ordered Ta₀.₂₅Nb₀.₇₅Mo in Pmmm, +1.6% strain along the [010] axis, no transverse cell relaxation | HSE06 | calculated E_g 0.0 eV
Pb2MgSSe2 in Imm2, +1.5% uniaxial strain along [100] | HSE06 | calculated E_g 1.1 eV
ordered Ge₀.₁₂₅Si₀.₈₇₅ in Cm, (001) biaxial strain, ε = -2.4% | HLE17 | calculated E_g 1.2 eV
L11-ordered CuAu | HSE06 | calculated E_g 0.0 eV
ordered Si₀.₅Ge₀.₁Sn₀.₄ in R3m, pressure: 1 GPa | rev-vdW-DF2 | calculated E_g 0.0 eV
Sn₃S₅Se in P3m1, with the lattice vectors of V₃S₅Se | rVV10+SOC | calculated E_g 0.0 eV
rubidium copper telluride (RbCuTe) in P6₃/mmc, with the lattice vectors of KCuTe | LDA | calculated E_g 0.6 eV
Cd₂Pb₄Se₅Te in P-3m1 | HSE06 | calculated E_g 0.8 eV
ordered Ge₀.₅Si₀.₅O₂ in Cmmm | GAM | calculated E_g 2.8 eV
MgIn2Se2S2 in P1 | HSE06 | calculated E_g 2.5 eV
cadmium telluride (CdTe) | AM05 | calculated E_g 0.6 eV [experiment: band gap 1.44 eV (β, 300 K)]
GaIn₂As₂Sb in P3m1, -1.6% strain applied along the [0001] axis | HSE12 | calculated E_g 0.0 eV
RbLaS2 in P-3m1 | PBEsol | calculated E_g 2.6 eV [experiment: RbLaS2 (R-3m): band gap 3.84 eV (doped, band edge in photoluminescence excitation)]
BaZn₂GeGa in I4mm | HSE06 | calculated E_g 0.0 eV
Ta3Ti3CN2 in P3m1 | r²SCAN | calculated E_g 0.0 eV
Y₄Se₃STe₂ in C2 | HSE06 | calculated E_g 2.3 eV
barium aluminum gallium selenide (BaAlGaSe₄) in Ama2 | HSE06 | calculated E_g 3.4 eV
scandium indium aluminum nitride (Sc₂InAlN₄) in C2/m, -1.6% strain applied along the [100] axis | B1WC | calculated E_g 2.7 eV
Pt₂P₃N in P2₁, -4.5% strain applied along the [010] axis | PBE0 | calculated E_g 1.4 eV
FeK₂GeTe₄ in I-42m, +0.5% strain applied along the [001] axis | WC (remark: doubtful: the gap is so narrow that the bands may be crossed or inverted) | calculated E_g 0.1 eV
thortveitite-type In₂Si₂O₇ | LDA | calculated E_g 2.9 eV
intermetallic Ag₂In in Cmcm, (001) biaxial strain, ε = -1.5% | v2-sregTM | calculated E_g 0.0 eV
SnSi3Ge6 in Cm, at 2 GPa | HSE06 | calculated E_g 0.9 eV
hafnium zirconium tantalum nitride (HfZr₃Ta₄N₄) in I4mm | HSE06 | calculated E_g 0.0 eV